Computed values

rSCAN run on CaGa₂As₂ in R3̄m, Cd incorporated on the Ga sublattice, site fraction 1/14 finished: calculated maximum gap around the Fermi energy = 0.299 eV, calculated HOMO-LUMO gap = 0.000 eV
PBE0+D3(BJ)-ATM run on Al₂InN₃ in Cmc2₁ finished: calculated maximum gap around the Fermi energy = 4.054 eV, calculated HOMO-LUMO gap = 4.054 eV
PBE run on rock-salt PbTe in Fm-3m finished: calculated maximum gap around the Fermi energy = 0.581 eV, calculated HOMO-LUMO gap = 0.581 eV [experiment: band gap 0.29 eV (cubic, 300 K)]
RPBE run on Ruddlesden–Popper Sr3Ti2O7 in I4/mmm, Ca substituting for Sr (12-fold site), 1 in 12 finished: calculated maximum gap around the Fermi energy = 1.996 eV, calculated HOMO-LUMO gap = 1.996 eV [experiment: undoped Sr3Ti2O7 (I4/mmm): optical gap 3.22 eV (taken as an indirect gap, at an unstated temperature, by photocurrent spectroscopy)]
rev-vdW-DF2 run on 3R-molybdenum ditelluride finished: calculated maximum gap around the Fermi energy = 0.739 eV, calculated HOMO-LUMO gap = 0.739 eV [experiment: MoTe2 (2H): band gap 1.0 eV (indirect)]
r²SCAN run on Ga₅AlN₆ in R3 finished: calculated maximum gap around the Fermi energy = 2.714 eV, calculated HOMO-LUMO gap = 2.714 eV
r²SCAN run on Ba₂HfZrO₆ in P4/mmm, Sc incorporated on the Hf sublattice, site fraction 1/4 (remark: doubtful: the moment doesn't fit the electron count, so bands are partly filled on this k-mesh) finished: calculated maximum gap around the Fermi energy = 3.815 eV, calculated HOMO-LUMO gap = 0.000 eV
HSE06@PBE run on Na2AlInSi4O12 in C2 finished: calculated maximum gap around the Fermi energy = 6.013 eV, calculated HOMO-LUMO gap = 6.013 eV